Compound, Symmetry, System, Theory, Volume per atom [Å^3/atom], experiment
Co3IrGe4, Pm, -, r²SCAN, 13.5, -
fcc vanadium metal, -, -, PBEsol, 13.4, V (Im-3m): volume = 13.72 Å³/atom (diffraction)
ZrSnSSe₃, P3m1, at 0.5 gigapascals, r2SCAN+D3(BJ), 24.8, -
Hf₃MoC₄, Cmmm, -, MACE-MPA-0 (machine-learned potential), 11.9, -
ordered In₀.₄Al₀.₆As, I-4m2, at 2 gigapascals, r2SCANh, 24.1, -
SrAgPtSi₂, I-4m2, -, r²SCAN, 19.1, -
ordered GaSb₀.₇₅As₀.₂₅, P3m1, -, PBEsol, 27.0, -
ZrTa₂N, P4/nmm, -, PET-MAD-S 1.6 (machine-learned potential), 15.3, -
Mg₆ZnO₇, R-3m, at 4 gigapascals, r²SCAN, 9.1, -
CaMgLa₂, Fm-3m, -, BLYP, 35.7, -
Ta₃As, Pm-3n, -, HSEsol, 16.4, Ta3As (C2/c): volume = 17.00 Å³/atom (diffraction)
TaWS₂Se₂, P3m1, -, r2SCAN+rVV10, 20.1, -
NbCdGa₂, P4/mmm, -, PET-OMat-S (machine-learned potential), 17.6, -
BaLaCuS2Te, Cmcm, -, r²SCAN, 29.9, -
ScGaAlN3, Imm2, at 5 GPa, PET-OMAD-S (machine-learned potential), 9.5, -
La2Ru2GeSi, P4mm, at 8 GPa, LDA, 19.1, -
YAgSSe, R-3m, -, PBEsol, 22.3, -
ZrAuGe₂, P4/nmm, -, LDA, 17.3, -
AgBiSBr₂, Cmcm, -, PET-OMAD-S (machine-learned potential), 25.2, -
ZrMoS₄, Pm, +1.5% (001) biaxial strain, LDA, 18.6, -
RuCo₂Ga, Fm-3m, -, LDA, 11.7, -
Ga₅Al₂P₃Sb₄, R3m, -, PET-OMAD-S+D3(BJ) (machine-learned potential), 24.0, -
Zr₄RuPd, P4/mmm, -, revTPSS, 19.1, -
TaWMoN3, R3, -, r²SCAN, 10.3, -